Calculations on CGa2V6(101) (space group I4/mmm) (13.2-Å-thick slab) with SG4 yield a density of states N(E) averaged over approximately EF ± 0.2 eV of 0.841 states/eV per atom. Calculations on cubic chromium nitride with LDA (remark: not the ground state) yield a density of states N(E) averaged over approximately EF ± 0.2 eV of 1.365 states/eV per atom, an average Fermi velocity of 2.124 10⁵ m/s, an electron spin polarization in an energy window around EF of 64.66 % and a maximum site-projected spin moment of 2.065 μ_B. Measurements on it find an ordered moment of 2.4 μB (for Cr, in the orthorhombic phase below the Néel point, by neutron diffraction). Calculations on C3TaVW(11-20) (space group P3m1) (6.1-Å-thick slab) with rev-vdW-DF2 yield a density of states N(E) averaged over approximately EF ± 0.2 eV of 0.496 states/eV per atom. With PBEsol, we obtain for Al4Ir3Pt(110) (space group P4/mmm) (8.2-Å-thick slab) a density of states N(E) averaged over approximately EF ± 0.2 eV of 0.547 states/eV per atom. With HSE06, we obtain for Ag2CuMg (space group I4/mmm) a density of states N(E) averaged over approximately EF ± 0.2 eV of 0.242 states/eV per atom and an average Fermi velocity of 14.66 10⁵ m/s. Calculations on Cu3NiPt(110) (space group Imm2) (4.2-Å-thick slab) with PBEsol yield a density of states N(E) averaged over approximately EF ± 0.2 eV of 1.062 states/eV per atom. With rMS-RPBEl, we obtain for a (001) thin film of MoTa3 (~11 Å thick ({332} of the parent cubic lattice), outermost Ta replaced by W) a density of states N(E) averaged over approximately EF ± 0.2 eV of 0.770 states/eV per atom. Calculations on a nanosheet of Bi2InTe4 (space group R-3m) (thickness of 2 layers) with HSE06+D3(BJ) yield a density of states N(E) averaged over approximately EF ± 0.2 eV of 0.404 states/eV per atom. With r2SCAN, we obtain for Al3NiY(001) (space group Pnma) (5.3-Å-thick slab) a density of states N(E) averaged over approximately EF ± 0.2 eV of 0.574 states/eV per atom. With PBEsol, we obtain for As2La3S(10-10) (space group P-3m1) (11.1-Å-thick slab) a density of states N(E) averaged over approximately EF ± 0.2 eV of 0.711 states/eV per atom. Calculations on Ga2Rh2Sr(100) (space group P4/nmm) (4.3-Å-thick slab) with PBEsol (remark: doubtful) yield a density of states N(E) averaged over approximately EF ± 0.2 eV of 0.416 states/eV per atom. Calculations on a (10-10) film of Y3PtIn3Sn2 (about 13 Å thick (on the ordered crystal's own axes), with Pb for the outermost Sn) with r2SCAN yield a density of states N(E) averaged over approximately EF ± 0.2 eV of 0.302 states/eV per atom. With r²SCAN+SOC, we obtain for BIrNSr(100) (space group P4/nmm) (13.1-Å-thick slab) a density of states N(E) averaged over approximately EF ± 0.2 eV of 0.450 states/eV per atom. Calculations on a (010) thin film of Ir5Mn (~11 Å thick) with HSE06 yield a density of states N(E) averaged over approximately EF ± 0.2 eV of 0.719 states/eV per atom, an electron spin polarization in an energy window around EF of 23.83 % and a maximum site-projected spin moment of 3.804 μ_B. With r2SCAN, we obtain for Cu2LiP2Y (space group P-3m1) a density of states N(E) averaged over approximately EF ± 0.2 eV of 0.059 states/eV per atom. With optB88-vdW, we obtain for a (100) thin film of BaNi2Si (approx. thickness 10 Å, Sr instead of the outermost Ba) a density of states N(E) averaged over approximately EF ± 0.2 eV of 0.551 states/eV per atom. Calculations on HfMoNiTi(110) (space group F-43m) (4.4-Å-thick slab) with HISS yield a density of states N(E) averaged over approximately EF ± 0.2 eV of 0.608 states/eV per atom. With rev-vdW-DF2, we obtain for Al4Ge2La3 (space group C2/m) a density of states N(E) averaged over approximately EF ± 0.2 eV of 0.351 states/eV per atom. With HISS, we obtain for the (001) surface of Lu5Ir2 (space group C2/c) (3.5 Å film) a density of states N(E) averaged over approximately EF ± 0.2 eV of 0.809 states/eV per atom. Calculations on Ga2Ni4Sr(101) (space group I4/mcm) (13.1-Å-thick slab) with PBEsol yield a density of states N(E) averaged over approximately EF ± 0.2 eV of 0.767 states/eV per atom. Calculations on rock-salt ScSe (space group Fm-3m) with BEEF-vdW yield a density of states N(E) averaged over approximately EF ± 0.2 eV of 0.659 states/eV per atom and an average Fermi velocity of 6.107 10⁵ m/s. Calculations on the (11-20) surface of NiAgCu2 (space group R-3m) (3.9 Å film) with PBEsol yield a density of states N(E) averaged over approximately EF ± 0.2 eV of 0.657 states/eV per atom, an electron spin polarization in an energy window around EF of -41.04 % and a maximum site-projected spin moment of 0.586 μ_B. With LDA, we obtain for Ag6Pt7(10-11) (space group R-3m) (9.0-Å-thick slab) a density of states N(E) averaged over approximately EF ± 0.2 eV of 0.593 states/eV per atom. With HSE12s, we obtain for the (010) surface of Y3Co2Sn3 (space group C2/m) (4.3 Å film) a density of states N(E) averaged over approximately EF ± 0.2 eV of 0.711 states/eV per atom.